DFT results

## AlB2-type titanium diboride [#191], -1.5% uniaxial strain parallel to [11-20]
PBEsol+DMFT results
calculated bandgap: 0.00 eV
measured: unstrained TiB2 (P6/mmm): band gap = 0 eV (a metal, no gap)

## CaNi₂P₄ [#139]
DFT-PBEsol results
remark: without LO-TO splitting
highest optical phonon frequency at Γ: 527 cm^-1

## Sr2CdO3 [Immm], on the lattice of Ca2CdO3
MN12-SX results
calculated smallest direct gap: 4.391 eV

## Ga3PAs2 [I-4m2], -1.2% biaxial strain in the (001) plane
DFT-r2SCAN results
E(ε) − E(0): 2.843 meV atom⁻¹
direction-averaged in-plane stress σip (positive for tension): -1.660 GPa

## CaIrGaAl [R3m]
LDA (VWN) results
calculated bandgap: 0.00 eV

## alpha-AgGaO2 [R-3m], -1% uniaxial strain along [0001]
r2SCAN+D4 results
volume: 11.8 Å3/atom
measured: unstrained AgGaO2 (Pna21): volume = 13.59 Å³/atom (293 K, diffraction)

## Cd₄ZnSeTe₄ [#160]
PET-OMat-S (machine-learned potential) results
stiffness matrix element C44: 12.60 GPa
ν_VRH: 0.327
polycrystalline longitudinal sound velocity: 3.211 km/s
S-wave velocity of the polycrystalline material: 1.627 km/s
Debye temperature derived from elastic moduli: 168.2 K

## Ni₂PdS₄ [#65], at p = 6 GPa
optB88-vdW results
density of states N(E) averaged over approximately EF ± 0.2 eV: 0.558 states/eV per atom

## strontium metatantalate [#123]
DFT-HSE06 results
min. optical phonon freq. at Γ (imag. as negative): 65.74 cm^-1

## Zn₂Cd₂SeTe₃ [#5], lattice parameters set to Zn₂Cd₂STe₃ values
DFT-HSE06 results
remark: without LO-TO splitting
highest optical phonon frequency at Γ: 208 cm^-1

## BiIn₂ScTe₆ [#8]
rev-vdW-DF2 results
remark: doubtful: the gap is so narrow that the bands may be crossed or inverted
calculated smallest direct gap: 0.521 eV

## Zr₃Ge₂Sn [#156]
DFT-PBEsol results
formation energy: 0.02 eV/atom